Calculated properties

* ordered AlP$_{0.5}$Sb$_{0.5}$ [P3m1]: revPBE calculated band gap 0.34 eV
* α-dilithium oxide: GGA-PBEsol Poisson's ratio (Hill average) 0.166, longitudinal speed of sound in a polycrystal 9.380 km/s, transverse speed of sound in a polycrystal 5.937 km/s, elastic Debye temperature 970.8 K
* YGa$_{2}$ [P6/mmm], ε$_{biax}$ = -2.25% in the (11$\bar{2}$0) plane, all other strains zero: GGA-PBEsol (remark: without LO-TO splitting) highest zone-center phonon frequency 294 cm-1
* TiCu [P4/mmm], keeping the MoCu lattice: vdW-DF-cx calculated band gap 0.00 eV
* boron nitride [P$\bar{6}$m2], -4.5% (0001) biaxial strain: LDA energy relative to the unstrained cell 141.5 meV/atom, mean in-plane stress, positive in tension -66.72 GPa
* SrNi$_{2}$As$_{2}$ [I4/mmm]: GGA-PBE calculated band gap 0.00 eV; vs measured: band gap = 0 eV (a metal, no gap)
* wurtzite ZnS [P63mc]: HSE06@PBE calculated band gap 3.49 eV; vs measured: band gap = 3.91 eV (2H, 2 K, gap at Gamma)
* cubic cadmium monosulfide [F$\bar{4}$3m]: PBE+D3(BJ) bulk modulus 59 GPa; vs measured: CdS (greenockite, P63mc): bulk modulus = 60.7 GPa (single crystal, 298 K, adiabatic, constant electric field)
* PtAg [R$\bar{3}$m], keeping the PtCu lattice: GGA-PBEsol density of states within about 0.2 eV of the Fermi level 0.367 states/eV per atom, mean Fermi velocity 8.480 10⁵ m/s, Drude plasma energy (mean over directions) 7.558 eV, Drude plasma energy (in the basal plane) 8.404 eV, Drude plasma energy (along c) 5.487 eV, resistivity times mean free path, ρλ (mean over directions) 8.233 10⁻¹⁶ Ω m²
* ordered Cd$_{0.5}$Hg$_{0.5}$S [Cm]: GGA-PBEsol mean distance from Cd to its 4 nearest neighbours 2.529 Å, mean distance from Hg to its 4 nearest neighbours 2.547 Å
* HfZrTiN$_{3}$ [I4mm]: PET-OMAD-S (machine-learned potential) bulk modulus 249 GPa
* TiNb$_{2}$CN$_{2}$ [P$\bar{6}$m2]: GGA-PBE formation energy -0.93 eV/atom
* BeZnS$_{2}$ [P3m1]: GW (G0W0@PBE) calculated band gap 4.37 eV
* Hf$_{2}$TaNbC$_{4}$ [P4/mmm]: GGA-PBE density of states within about 0.2 eV of the Fermi level 0.286 states/eV per atom
* hcp elemental magnesium: LDA density of states within about 0.2 eV of the Fermi level 0.385 states/eV per atom, mean Fermi velocity 10.07 10⁵ m/s
* sodium zinc antimonide [P4/nmm], 2 GPa: GGA-PBEsol volume 22.6 Å³/atom; vs measured: NaZnSb (P4/nmm) at ambient pressure: volume = 24.61 Å³/atom (diffraction)